Computed values

Ti2CoNi3Si6 (Amm2), +3% uniaxial strain along [001], other dimensions held
functional: DFT-PBEsol
remark: doubtful
energy relative to the unstrained structure: 7.952 meV/atom

Li2Al2SiGe3O12 (P1, No. 1), ε = +1.6% along [100], all other strain components zero
functional: PBE+D3(BJ)
calculated direct band gap: 3.656 eV

TaSi (Cmmm, No. 65)
functional: DFT-PBE
heat of formation: -0.23 eV/atom

SnBiSbSe4, sheet
functional: DFT-PBE
mean distance to the closest neighbouring atom: 2.914 Å
geometric thickness (center to center of the outermost atoms): 10.51 Å
cell parameter a: 4.165 Å
mean first-shell distance ⟨R⟩ for the Se site: 2.978 Å

MnSi2O5 (C2/c), spins alternating (001) planes
functional: PBEsol+U
magnetic moment: 0.00 μB/atom

TiC (P63mc, No. 186)
functional: DFT (LDA)
remark: doubtful
DOS near EF (about ±0.2 eV): 0.127 states/eV per atom

cubic CsPbF3
functional: PET-MAD-S 1.6 (machine-learned potential)
mean atomic volume: 22.5 Å³/atom
experiment: volume 22.12 Å³/atom (diffraction)

Cd3Be3S4Se2 (P3m1, No. 156)
functional: PET-OMAD-S (machine-learned potential)
Voigt–Reuss–Hill shear modulus: 24.80 GPa
Hill-averaged Young's modulus: 65.97 GPa
elastic stiffness constant C11: 88.90 GPa
elastic stiffness constant C12: 43.99 GPa
elastic stiffness constant C13: 45.00 GPa
elastic stiffness constant C33: 153.8 GPa

TiNb3C2N2 (P3m1, No. 156), biaxial ε∥ = +0.5%, (0001) plane
functional: DFT (r2SCAN)
DOS near EF (about ±0.4 eV): 0.476 states/eV per atom
energy relative to the unstrained structure: 1.051 meV/atom
direction-averaged in-plane stress σip (positive for tension): 3.254 GPa

ordered Ga0.4Al0.6Sb (R3m, No. 160)
functional: DFT (LDA)
reciprocal of the direction-averaged inverse hole effective mass: 0.109 m0

Y2Al3BN6 (Cm), at 4.5 GPa
functional: HSEsol
calculated VBM–CBM gap: 3.28 eV

InSe (Pnnm, No. 58)
functional: WC
calculated VBM–CBM gap: 0.15 eV
experiment: InSe (phase not stated): band gap 1.32 eV (0 K)

InAlP2 (P-4m2), -0.5% biaxial strain in the (001) plane
functional: PW91
mean atomic volume: 23.3 Å³/atom

ordered In0.5Ga1.5O3 (R3, No. 146), -1.2% [0001] uniaxial strain
functional: PBE+D3(BJ)
mean atomic volume: 10.7 Å³/atom

Sn3N4 (P31c, No. 159)
functional: DFT (LDA)
electron effective mass: 0.11 m0

Li2CrSe2 (P-4m2, No. 115)
functional: DFT-PBEsol
mean atomic volume: 20.4 Å³/atom

alpha-Si3N4 (P31c, No. 159), +0.5% [1-100] uniaxial strain
functional: GFN1-xTB (tight binding)
electron effective mass: 0.84 m0
experiment: Si3N4 (amorphous): electron mass 0.5 m_e (film, approximate value)

Na2GaAlO4 (P-3m1, No. 164)
functional: DFT-PBEsol
density ρ: 3.642 g/cm³
mean distance to the closest neighbouring atom: 2.010 Å
cell parameter a: 2.967 Å
lattice parameter c: 12.37 Å
⟨d⟩ from the Na site to its 2 NNs: 2.092 Å

InBAsSb (P3m1, No. 156)
functional: DFT-PBE
remark: doubtful
Voigt–Reuss–Hill shear modulus: 37.79 GPa
Hill-averaged Young's modulus: 94.17 GPa
elastic stiffness constant C11: 111.6 GPa
elastic stiffness constant C12: 34.80 GPa
elastic stiffness constant C13: 26.99 GPa
elastic stiffness constant C33: 160.2 GPa

NaAgO2 (C2/m), +4.5% shear strain between [010] and [100]
functional: PET-OMat-S (machine-learned potential)
minimum optical phonon frequency ω_min at the Γ point (imaginary modes negative): 115.3 1/cm

HfSnO4 (R-3m, No. 166)
functional: DFT-PBE
calculated VBM–CBM gap: 2.32 eV

monoclinic MnSb2S4 (C2/m, No. 12), under biaxial strain of +1.5% in the (001) plane, other dimensions fixed
functional: HSEsol
largest atomic spin magnetic moment: 4.475 μB

MgCuO2 (Pmn21, No. 31)
functional: DFT-PBE
heat of formation: -1.46 eV/atom

ordered Mg0.2Zn0.8O (I-4m2, No. 119)
functional: AM05
mean atomic volume: 11.9 Å³/atom